| Formula | Space group | Case | expt. | Functional | Remark | Result |
|---|---|---|---|---|---|---|
| Sc2Mo2C3 | #12 | - | - | LDA | doubtful: it includes the strain energy of another functional's geometry | E_f -0.55 eV per atom |
| YGe3 | #63 | (100) surface plane, slab thickness = 8.0 Å | - | r²SCAN | doubtful | average DOS within approximately ±0.2 eV of the Fermi level 0.556 states/eV per atom |
| Sb4S3SeTe2 | #160 | - | - | rVV10 | - | Voigt–Reuss–Hill shear modulus 21.42 GPa; modulus of elasticity (Hill average) 54.26 GPa; elastic modulus C11 81.60 GPa; elastic modulus C12 29.52 GPa |
| Ge2SSe | #26 | two-dimensional crystal, 2-layer stack | Ge2SSe (alloy, Pnma): ionisation energy 5.6 eV (XPS) | rev-vdW-DF2 | doubtful | IP 4.76 eV |
| BaPt2Ga2 | #139 | neutral barium self-interstitial, 25 atoms/cell | - | r²SCAN | - | maximum atomic displacement in the host lattice 2.219 Å |
| CuSnBiTe3 | P21/m | - | - | r²SCAN | - | average DOS within approximately ±0.4 eV of the Fermi level 0.224 states/eV per atom |
| Sc8C4S2TeSe | #44 | - | - | HSE06 | - | average DOS within approximately ±0.4 eV of the Fermi level 0.086 states/eV per atom; mixing energy relative to Sc4C2SSe and Sc4C2STe in the P-6m2 structure 13.00 meV/atom |
| Mg3MnO4 | I4/mmm | (100) surface, 4.3 Å film | - | PBEsol+DMFT | not the ground state | highest long-lived on-site d-electron moment in the paramagnetic (PM) phase 4.846 Bohr magnetons; largest unscreened (instantaneous) d-shell local moment 4.861 Bohr magnetons |
| Fe2Al | #164 | - | - | PBEsol | - | lattice parameter a 4.005 Å; c 2.545 Å; crystal density 6.514 g/cc; average nearest-neighbor distance ⟨d_NN⟩ 2.431 Å; shortest interatomic distance d_min 2.393 Å |
| barium zinc oxysulfide | #29 | neutral barium vacancy defect, 32 atoms/cell | - | r2SCAN+D4 | - | total magnetization of the cell 2 Bohr magnetons; largest local spin magnetic moment μ_spin 0.427 Bohr magnetons |
| Hf3Ni2Si4 | #12 | - | - | vdW-DF3-opt2 | - | average DOS within approximately ±0.4 eV of the Fermi level 0.369 states/eV per atom |
| wurtzite-stannite Ag2HgSnSe4 | - | - | volume 27.13 Å³/atom (diffraction) | r²SCAN | - | volume per atom 28.2 Å³/atom |
| CaAu2Si2 | #139 | neutral calcium vacancy defect, 25 atoms/cell | - | PBEsol | - | average DOS within approximately ±0.4 eV of the Fermi level 0.358 states/eV per atom |
| Sc4Ru3Si | - | (110)-oriented film, thickness ≈ 9 Å, indices referred to the ordered cell, Ir substituted for the outermost Ru | - | r²SCAN | - | electron work function 4.26 eV |
| LaYBi2 | R-3m | (11-20) surface, 4.5 Å film | - | HSE06 | - | calculated minimum direct band gap 1.379 eV |
| Sc4ZrZn | P4/mmm | (110) surface, 9.1 Å film | - | HSE06 | - | electron work function 3.03 eV |
| CaAl2S4 | I422 | Ba substituting for Ca, 1 in 4 | - | r²SCAN | - | lattice parameter a 7.388 Å; c 5.877 Å; average distance from the dopant site to its 8 nearest neighbors 3.228 Å; relative change in mean atomic volume 4.116 % |
| Nb3Ru4Cu | #139 | (100) surface plane, slab thickness = 6.6 Å | - | HSE06 | - | average DOS within approximately ±0.2 eV of the Fermi level 0.673 states/eV per atom |
| chalcopyrite CuBS2 | - | antimony-on-copper substitution, substituted fraction x = 1/8 | - | HISS | - | calculated E_LUMO − E_HOMO 1.142 eV |
| Ga5BAs6 | #6 | - | - | PBEsol | doubtful: the gap is so narrow that the bands may be inverted | hole conductivity effective mass (directional harmonic mean) 0.083 mₑ |
| AuCuSnBi | P3m1 | - | - | PBEsol | without LO-TO splitting | maximum zone-center phonon frequency (no LO-TO splitting) 198 cm⁻¹ |
| BaMg2Zn2Ge2 | #166 | - | - | SOGGA | - | average DOS within approximately ±0.4 eV of the Fermi level 0.250 states/eV per atom |
| Sr3Ca2Al5Sn | #187 | neutral strontium vacancy defect (5-fold site), 33 atoms/cell | - | PBEsol | - | average DOS within approximately ±0.4 eV of the Fermi level 0.493 states/eV per atom |
| Nb4Fe2NiPtSn4 | #82 | - | - | WC | - | E_f -0.38 eV per atom |
| GaAl2PSb2 | #8 | (010) surface plane, slab thickness = 4.2 Å | - | HSE06 | - | electron affinity χ 3.51 eV |
| In2GaTe2Se | I4mm | neutral Te vacancy (next to 1 Ga and 5 In), 30-atom cell | - | r²SCAN | - | average outward movement of the atoms coordinating the defect site -0.329 Å; maximum atomic displacement in the host lattice 0.459 Å |
| Ru2RhCoAl4 | #160 | (11-20) surface plane, slab thickness = 4.2 Å | - | LDA | - | electron work function 4.89 eV |
| Hf3Ti2S10 | - | Se substituting for S (site 3 of 5) in a sheet, 1 in 20 | - | N12 | - | electron affinity χ 5.42 eV |
| RbK2Cu3As2 | #166 | phosphorus-on-arsenic substitution, substituted fraction x = 1/8 | - | r²SCAN | - | energy of substitution -0.08 eV |
| AuCuNi3Sn2 | #8 | (010) surface plane, slab thickness = 3.9 Å | - | HSE06 | doubtful: it includes the strain energy of another functional's geometry | γ_surf 1.10 J m-2 |
| RbLiHgF6 | #149 | - | - | MS0 | - | average DOS within approximately ±0.2 eV of the Fermi level 1.102 states/eV per atom |
| Cd2SSe | #160 | neutral selenium antisite on the sulfur site (site 1 of 4), supercell size: 48 atoms, reference: pure elements | - | r²SCAN | - | formation energy 0.10 eV |